compound & space group & case & experimental value & functional & remark & result \\
\hline
Mg2AgCl5 & Cmcm, No. 63 & - & - & r2SCAN meta-GGA & - & mean atomic volume 23 Å³ per atom \\
LaPtBiO & P4/nmm & - & - & r2SCAN meta-GGA & - & formation energy per atom -1.8 eV/atom \\
CaSb2O4 & I4/mmm, No. 139 & - & - & SevenNet-0 (machine-learned potential) & without LO-TO splitting & highest phonon wavenumber at q = 0 (without LO–TO splitting) 763 cm-1 \\
C6H3F3 & C2/c & at 3 GPa & C6H3F3 (C2/c) at ambient pressure: volume 11.65 Å³/atom (233 K, diffraction) & PET-MAD-S 1.6+D3(BJ) (machine-learned potential) & - & mean atomic volume 9 Å³ per atom \\
RuInF6 & R-3m & - & - & DFT-LDA & not the ground state & maximum spin magnetic moment on a single atom 1.175 Bohr magnetons \\
CoRu5Sn6 & C2/m, No. 12 & - & - & HSE06 hybrid DFT & doubtful & mean atomic volume 19 Å³ per atom \\
ZrCrSi4C6 & Pmm2, No. 25 & ε_[001] = -3%, uniaxial & - & r2SCAN-L & - & near-Fermi-level density of states (DOS, window half-width ≈ 0.4 eV) 0.177 states/eV per atom; spin polarisation in the vicinity of the Fermi level 37.98 %; maximum spin magnetic moment on a single atom 1.871 Bohr magnetons \\
α-B2O3 & - & ε_[0001] = +1.5%, uniaxial & - & MACE-MPA-0 (machine-learned potential) & - & elastic strain energy 0.163 meV atom⁻¹; σ (uniaxial, tension positive) 0.344 GPa \\
CsRbPtH4 & I-4m2, No. 119 & ε_[100] = +2%, uniaxial & - & HSE06 hybrid DFT & - & computed VBM–CBM gap 3.5 eV \\
UPt2In & I4/mmm, No. 139 & (001) in-plane biaxial strain of +3% & - & DFT (PBEsol) & - & lattice strain perpendicular to the (001) planes -3.459 % \\
FeAg3F7 & Cmmm, No. 65 & under +1.8% shear between [100] and [001] & - & r2SCAN meta-GGA & - & near-Fermi-level density of states (DOS, window half-width ≈ 0.4 eV) 0.359 states/eV per atom; spin polarisation in the vicinity of the Fermi level 55.67 %; maximum spin magnetic moment on a single atom 4.246 Bohr magnetons; elastic strain energy 0.190 meV atom⁻¹; shear stress component 0.229 GPa \\
TaNb2Co2Al7 & Cm, No. 8 & ε_[010] = +1.5%, uniaxial & - & DFT (PBEsol) & - & near-Fermi-level density of states (DOS, window half-width ≈ 0.4 eV) 0.668 states/eV per atom; elastic strain energy 2.776 meV atom⁻¹; σ (uniaxial, tension positive) 4.091 GPa \\